Computed values

## Nb1 P2 Ta1 (Pmm2, no. 25), uniaxially strained by -2% along [010]
DFT (PBEsol) results
energy relative to the unstrained cell: 5.340 meV/atom
uniaxial stress, positive in tension: -5.335 GPa

## AgBiO2 (P4mm), on the lattice of AuBiO2
PBE+D4+U results
calculated band gap: 0.15 eV

## Mo1 Ni1 P1 (P-62m, no. 189)
DFT (PBE) results
density of states at the Fermi level: 0.903 states/eV per atom

## B2 KCl (Pm-3m, no. 221)
DFT (PBEsol) results
volume: 25.9 Å³ per atom
experimental value: KCl (Fm-3m): volume = 31.08 Å³/atom (298 K, diffraction)

## alpha-LiAlO2 (R-3m), +1.6% uniaxial strain along [1-100]
CHGNet 0.3.0+D3(BJ) (machine-learned potential) results
lowest optical phonon at the zone centre (negative if imaginary): 259.4 cm⁻¹

## Cu1 O2 Sn1 (I4mm, no. 107)
PBE+D3(BJ) results
remark: without LO-TO splitting
highest zone-center phonon frequency: 493 cm⁻¹

## AlBN2 (P3m1), -3.6% biaxial strain in the (0001) plane
HSE06@PBE results
calculated band gap: 4.95 eV

## Mo1 Se1 Te1 (P-3m1, no. 164), (0001) biaxial strain, ε_∥ = -3.6%, ε_⊥ = 0
DFT-LDA results
energy relative to the unstrained cell: 40.46 meV/atom
mean in-plane stress, positive in tension: -8.796 GPa

## In9 La2 Sc1 (P-3m1, no. 164), under biaxial strain of +3% in the (0001) plane
DFT (PBEsol) results
lattice constant a: 6.749 Å
lattice constant c: 7.818 Å
density: 7.303 g/cm³
mean distance to the nearest neighbour: 3.185 Å
shortest distance from In to its first shell of neighbours: 3.143 Å
longest distance from In to its first shell of neighbours: 3.480 Å

## NaLaTe2 (R-3m)
DFT (PBEsol) results
elastic Debye temperature: 181.4 K

## Mo3 Ni2 Pt2 W1 (Pmm2, no. 25)
DFT (PBEsol) results
calculated band gap: 0.00 eV

## Co1 Mn2 Ni1 (P2/m, no. 10)
SevenNet-0 (machine-learned potential) results
volume: 10.7 Å³ per atom

## Fe1 Ni2 (Cmmm, no. 65)
AM05 results
density of states within about 0.2 eV of the Fermi level: 0.812 states/eV per atom
spin polarisation near the Fermi level: -62.55 %
largest spin moment on one atom: 2.616 μB

## C1 N1 Nb1 Ti1 (P4/mmm, no. 123)
rev-vdW-DF2 results
bulk modulus: 298 GPa

## PtBi4 (P4/nbm)
PET-OMat-S (machine-learned potential) results
shear modulus (Hill average): 15.82 GPa
Young's modulus (Hill average): 43.92 GPa
elastic constant C11: 107.3 GPa
elastic constant C12: 59.09 GPa
elastic constant C13: 48.39 GPa
elastic constant C33: 75.91 GPa

## L10 FePd (P4/mmm)
DFT (r2SCAN) results
density of states within about 0.2 eV of the Fermi level: 0.614 states/eV per atom
mean Fermi velocity: 5.177 10⁵ m/s
spin polarisation near the Fermi level: -59.44 %
largest spin moment on one atom: 3.211 μB
experimental value: ordered moment = 3.01 μB (for Fe, extrapolated from room temperature to 0 K, by neutron diffraction)